First-principles data

tetragonal BaAl2Se4 in No. 87 was studied in MACE-MPA-0 (machine-learned potential), where its elastic stiffness constant C44 equals 5.95 GPa, its ν (Hill average) equals 0.341, its polycrystalline longitudinal elastic wave velocity v_l equals 2.826 km s⁻¹, its polycrystalline shear wave velocity equals 1.389 km s⁻¹ and its θ_D from elastic constants equals 150.4 K.
Within MACE-MPA-0 (machine-learned potential), CoN in F-43m (at 12 GPa) is found to have an average volume per atom of 8.8 Å³ per atom.
Within HSE06, tetragonal CaLiBi in No. 139 is found to have a ΔE_f of -0.78 eV/atom.
AlNbO4 in Cmmm was studied in SG4, where its orientationally averaged electronic relative permittivity ε_r,∞ equals 5.174 and its polarization-averaged long-wavelength refractive index equals 2.275.
Within r²SCAN+SOC, cubic Pd3In in No. 221 (+0.75% biaxial strain in the (111) plane) is found to have a DOS within ~0.2 eV of E_F of 0.724 states/eV per atom, a mean Fermi speed of 3.824 10⁵ m/s, a strain energy of 1.427 meV atom⁻¹ and a mean in-plane normal stress in the tension-positive convention of 1.862 GPa.
CuSe in C2/m was studied in rVV10, where its first-shell ⟨d⟩ at the Cu site equals 2.415 angstrom.
Within GAM, rhombohedral ZnSb2Te in No. 160 (remark: doubtful: it includes the strain energy of another functional's geometry) is found to have a ΔE_f of -0.05 eV/atom.
tetragonal YMnFeGe2 in No. 119 was studied in PBEsol+SOC (remark: doubtful: the result may owe much to the strain of another method's geometry), where its net magnetic moment μ equals 0.80 μB/atom.
Within HSE06, hexagonal MoNiRu in No. 187 is found to have an elastic stiffness constant C13 of 201.3 GPa, an elastic stiffness constant C33 of 402.4 GPa, an elastic stiffness constant C44 of 21.29 GPa, a ν (Hill average) of 0.419, a polycrystalline longitudinal elastic wave velocity v_l of 5.702 km s⁻¹ and a polycrystalline shear wave velocity of 2.129 km s⁻¹.
CaScAu2Ga2 in P-3m1 was studied in vdW-DF3-opt1, where its average volume per atom equals 19.6 Å³ per atom.
orthorhombic Nb5Ag in No. 65 (+3% uniaxial strain along [100], other dimensions held) was studied in MACE-MPA-0 (machine-learned potential) (remark: without LO-TO splitting), where its maximum zone-center phonon frequency (no LO-TO splitting) equals 181 cm⁻¹.
tetragonal La2Zr2O5Te2 in No. 139 (at 6 GPa) was studied in HSE06, where its average volume per atom equals 19.1 Å³ per atom.
Within HSE06, rhombohedral ZrTeH2 in No. 160 is found to have a calculated minimum vertical band gap of 1.162 eV.
Within LDA, monoclinic MnCoNi10 in No. 12 is found to have a net magnetic moment μ of 0.90 μB/atom.
Within PBEsol, monoclinic MnCrAlB2 in No. 12 is found to have a calculated E_gap of 0.00 eV.
Ag2Al2SeS3 in C2 was studied in SCAN (remark: doubtful: it includes the strain energy of another functional's geometry), where its ΔE_f equals -0.87 eV/atom.
Within PBE0-1/3, orthorhombic ordered AlP0.5As0.25Sb0.25 in No. 25 (at 1.5 GPa) is found to have a calculated minimum vertical band gap of 2.434 eV.
Experimentally, NaTaF6 (Fm-3m) has a = 8.28 Å (powder X-ray diffraction). cubic NaTaF6 (sodium hexafluorotantalate) in No. 225 was studied in r²SCAN, where its volumetric mass density equals 3.623 g cm⁻³, its average nearest-neighbour interatomic distance equals 1.951 angstrom, its lattice parameter along the a axis equals 8.353 angstrom and its average of the 6 shortest interatomic distances from the Na site equals 2.271 angstrom.
tetragonal PbGaAlS4 in No. 125 was studied in PET-OMAD-S (machine-learned potential), where its bulk modulus K equals 41 GPa.
tetragonal Pd5Al in No. 123 was studied in EAM (force field) (remark: doubtful: it relaxed to a cell whose proportions differ from the given one's by over 8%), where its average volume per atom equals 15.0 Å³ per atom.
Zr6Ga2P in P-62m was studied in PBEsol, where its ΔE_f equals -0.76 eV/atom.
Ag3Cu2In in P-6m2 was studied in PET-OMat-S (machine-learned potential) (remark: without LO-TO splitting), where its maximum zone-center phonon frequency (no LO-TO splitting) equals 193 cm⁻¹.
Within HSEsol, rhombohedral V3Mo3Sn2 in No. 155 is found to have a calculated E_gap of 0.00 eV.
tetragonal BaAu3In in No. 107 was studied in PET-MAD-S 1.6 (machine-learned potential) (remark: without LO-TO splitting), where its maximum zone-center phonon frequency (no LO-TO splitting) equals 169 cm⁻¹.